Computed values

Crystal  Symmetry  System  Method  Remark  Result  lab value
NaMo2F7  Fm-3m, cubic  -  hybrid DFT (HSE06)  -  net moment 0.00 μB/atom  -
NaPbBiCl6  P-6, hexagonal  -  DFT (r2SCAN)  -  electronic permittivity by r2SCAN 4.73  -
chromium oxide hydroxide  R3m, rhombohedral  -  G₀W₀@HSE06  -  least direct gap within one spin by G0W0 from HSE06 5.71 eV; splitting of the conduction edge between the spins by G0W0 from HSE06 0.00 eV; band gap by G0W0 from HSE06 5.64 eV; splitting of the valence edge between the spins by G0W0 from HSE06 0.00 eV  CrO(OH) (phase not stated): optical gap = 3.0 eV (n-type inner layer of passive film on Cr, pH 8.5 buffer, photocurrent spectroscopy)
BaZnSn2Se6  P1, triclinic  -  r²SCAN+rVV10  -  energy of formation -0.89 eV/atom  -
CsLiF2  C2/c, monoclinic  -  DFT-PBE  -  shear modulus 9 GPa; Young's modulus 24 GPa  -
Rb2Ac3AsS4  R-3m, rhombohedral  -  r²SCAN+rVV10  -  density 5.36 g/cm³; energy above competing phases 8 meV/atom; cohesive energy 4.95 eV/atom  -
Cs2CaTa2O7  Imm2, orthorhombic  -  DFT (r2SCAN)  -  volume 16.1 Å³/atom  -
KFeO2  P212121  -  r²SCAN+U  -  largest atomic moment 3.67 μB; magnetisation 0.00 T; lead of parallel spins over the best other order -329 meV per magnetic atom  KFeO2 (Pbca): ordered moment = 3.91 μB (for Fe)
LaNiO2  P4/mmm, tetragonal  -  r²SCAN linear response  -  magnon bandwidth by linear response 223 meV; Curie-Weiss temperature by linear response -341 K; magnon speed by linear response 82.8 km/s  -
SrFe2O6  P-31m, trigonal  -  DFT (r2SCAN)  -  net moment 0.00 μB/atom  -
Cs2NaSbCl6 double perovskite  Fm-3m, cubic  -  hybrid DFT (HSE06)  -  calculated band gap 3.88 eV  -
beryllium carbonate  I-4, tetragonal  -  DFT (r2SCAN)  -  static permittivity 3.8  BeCO3 (phase not stated): static permittivity = 9.7 (291 K, at 200 kHz)
InBr  Cmcm  -  DFT (r2SCAN)  -  density 4.97 g/cm³; energy above competing phases -25 meV/atom; cohesive energy 2.63 eV/atom  density = 4.96 g/cm³ (orthorhombic)
TlNbF3  Pm-3m  -  hybrid DFT (HSE06)  -  calculated least direct gap 0.59 eV  -
thallium(I) bromide  F-43m, cubic  -  DFT-PBE  -  energy of formation -0.81 eV/atom  TlBr (Pm-3m): formation enthalpy = -41.5 kcal/mol (298 K)
Mn3Rh4Sb3  P-3m1, trigonal  pair: Mn Sb  PET-OMATPES, in a cluster expansion on structures that the potential relaxed and DFT didn't  or higher  disordering temperature by a learned potential's cluster expansion 4000 K; temperature of full disorder by a learned potential's cluster expansion 4000 K  -
SrRh  Pnma, orthorhombic  -  DFT (r2SCAN)  -  density 5.77 g/cm³; cohesive energy 3.86 eV/atom; states at Fermi level 0.51 per eV per atom  -
Ca2Mg2TiSiO8  Pmn2_1, orthorhombic  -  r²SCANh  -  energy of formation -3.24 eV/atom  -
MgCuAs  Pmm2  -  DFT (r2SCAN)  -  energy of formation -0.30 eV/atom  -
Cs2P4O11  P1, triclinic  -  DD-r²SCANH with spin-orbit coupling  -  calculated band gap 9.79 eV  -
Y2Ni2Pb  P4/mbm, tetragonal  -  DFT (r2SCAN)  -  energy of formation -0.48 eV/atom  -
Rb3CuZrS4  P2/c, monoclinic  -  DFT (r2SCAN)  -  volume 31.8 Å³/atom  -
BiTaO4  C2/c  -  DFT (r2SCAN)  -  volume 13.2 Å³/atom  BiTaO4 (Pnna): volume = 13.72 Å³/atom (diffraction)
Tl3SI  P4/nmm  -  rev-vdW-DF2  -  energy of formation -0.33 eV/atom  -